Cd2SSe (P3m1) / PBE0 / theoretical minimum direct band gap 2.098 eV
GeTi₂O₆ (C2), at the lattice parameters of HfTi₂O₆ / PBEsol / theoretical minimum direct band gap 3.264 eV
Ge3Si3N8 (R3), -2.4% biaxial strain in the (0001) plane / GLLB-SC / theoretical minimum direct band gap 4.937 eV
SnSb₂Te₄, nanosheet, biaxial in-plane strain ε = +3% / HSE06@PBE / theoretical minimum direct band gap 0.939 eV
magnesium metasilicate (MgSiO₃) (C2/m) / GW (G0W0@PBE) / theoretical minimum direct band gap 7.500 eV [measured: MgSiO3 (enstatite, Pbca): band gap = 8.8 eV (300 K, normal-incidence specular reflectance)]
scandium oxide fluoride (ScOF) (R-3m) / HSE03 / theoretical minimum direct band gap 6.042 eV
elpasolite cesium lithium yttrium chloride (Fm-3m), (110) in-plane biaxial strain of -1% / HSE06@PBE / theoretical minimum direct band gap 6.522 eV [measured: unstrained Cs2LiYCl6 (Fm-3m): band gap = 7.5 eV (estimate from optical spectroscopy)]
KSrZrNbO₆ (P4/nmm), (001) in-plane biaxial strain of +0.75% / HSE06@PBE / theoretical minimum direct band gap 2.981 eV
ordered Ge₂Sn₀.₅Si₀.₅N₄ (R3m), (0001) in-plane biaxial strain of -0.5% / revPBE / theoretical minimum direct band gap 1.348 eV
InAlGa₂N₃P (Pm), (001) in-plane biaxial strain of -2% / RPBE (remark: doubtful: the gap is so narrow that the bands may be crossed or inverted) / theoretical minimum direct band gap 0.396 eV
SiO2 (Cc), -4.5% uniaxial strain along [100] / HSE06@PBE / theoretical minimum direct band gap 7.435 eV [measured: unstrained SiO2 (P42/mnm): optical gap = 8.75 eV (single crystal, 290 K, optical absorption threshold)]
BaPbZr2O6 (P4/mmm) / GW (G0W0@PBE) / theoretical minimum direct band gap 4.082 eV
lanthanum copper oxyselenide (LaCuOSe) (P4/nmm), (001) in-plane biaxial strain of +1% / HSE03 / theoretical minimum direct band gap 2.473 eV [measured: unstrained LaCuOSe (P4/nmm): band gap = 2.8 eV (direct)]
GeSi2O6 (C2) / r2SCAN / theoretical minimum direct band gap 5.442 eV
B₃P₂As (P3m1) / PBE0@PBE / theoretical minimum direct band gap 4.164 eV
strontium titanium tin oxide (Sr₂TiSnO₆) (P4/mmm) / PBEsol0 / theoretical minimum direct band gap 4.562 eV